PBEsol run on PbAl2ZrO6 (P4/mmm) finished: calculated lowest direct bandgap = 2.653 eV
HSE06@PBE run on PbSb2Te4, sheet finished: calculated lowest direct bandgap = 1.325 eV
PBE run on tetragonal WTeO6 (P4/mbm, no. 127) finished: calculated lowest direct bandgap = 0.460 eV
PBEsol run on NaCl-type NaH, +2% biaxial strain in the (001) plane finished: calculated lowest direct bandgap = 4.402 eV
PBE0 run on tetragonal Cu2InGaTe4 (I-4, no. 82), +3% uniaxial strain along [001], other dimensions held finished: calculated lowest direct bandgap = 1.580 eV [lab value: Cu2InGaTe4 (alloy, I-42d): band gap 1.27 eV (film, optical absorption)]
WC run on rhombohedral SrPbHfZrO6 (R3m, no. 160) finished: calculated lowest direct bandgap = 3.717 eV
HSE06@PBE run on tetragonal AlIn2GaAs4 (P-42m, no. 111), +0.8% uniaxial strain along [001] finished: calculated lowest direct bandgap = 0.937 eV
GLLB-SC run on trigonal ZrGeSi2O8 (P3, no. 143) finished: calculated lowest direct bandgap = 8.376 eV
HSE06@PBE run on Cs2PdI2F4 (C2/m) finished: calculated lowest direct bandgap = 1.350 eV
PBEsol+D3(BJ) run on cubic In2Ge2O7 (Fd-3m, no. 227) finished: calculated lowest direct bandgap = 1.408 eV [lab value: In2Ge2O7 (C2/m): band gap 4.43 eV]
HSE06 run on monoclinic Al3B5N8 (Pm, no. 6) finished: calculated lowest direct bandgap = 3.246 eV
rev-vdW-DF2 run on monoclinic HfSi3O8 (P2/m, no. 10) finished: calculated lowest direct bandgap = 1.804 eV
HSE06@PBE run on trigonal In3Ga2Al3N8 (P3m1, no. 156) finished: calculated lowest direct bandgap = 1.531 eV
MS2 run on CuAu-ordered GaAlN2 (P-4m2) finished: calculated lowest direct bandgap = 3.064 eV
PBE0@PBE run on tetragonal BaPbHf2O6 (P4/mmm, no. 123) finished: calculated lowest direct bandgap = 5.690 eV
GW (G0W0@PBEsol) run on 1T-HfS2 (P-3m1, no. 164), -2% uniaxial strain along [1-100] finished: calculated lowest direct bandgap = 2.594 eV
PBE run on Sc4InN5 (R-3m) finished: calculated lowest direct bandgap = 1.386 eV
PBE+SOC run on 2H-SiC (P63mc) finished: calculated lowest direct bandgap = 3.968 eV [lab value: SiC (3C, F-43m): smallest direct gap 6.0 eV (298 K)]
r2SCAN run on orthorhombic Pb2ZrTiO6 (Amm2, no. 38) finished: calculated lowest direct bandgap = 3.135 eV
HSE06 run on ZrAsBr, 2D sheet, +4% biaxial strain in its plane finished: calculated lowest direct bandgap = 2.685 eV
RPBE run on monoclinic Mg3Sc2N4 (C2/c, no. 15) finished: calculated lowest direct bandgap = 1.908 eV
PBE0@PBE run on willemite-II Si3N4 (I-43d, no. 220), at 4 GPa finished: calculated lowest direct bandgap = 6.491 eV [lab value: Si3N4 (Fd-3m) at ambient pressure: band gap 5.05 eV]
GW (G0W0@PBE) run on orthorhombic FePI (Pmn2_1, no. 31), -2% uniaxial strain along [010] finished: calculated lowest direct bandgap = 0.925 eV
HSE06@PBE run on tetragonal Hf2SeSCl4 (P4/mmm, no. 123) finished: calculated lowest direct bandgap = 2.003 eV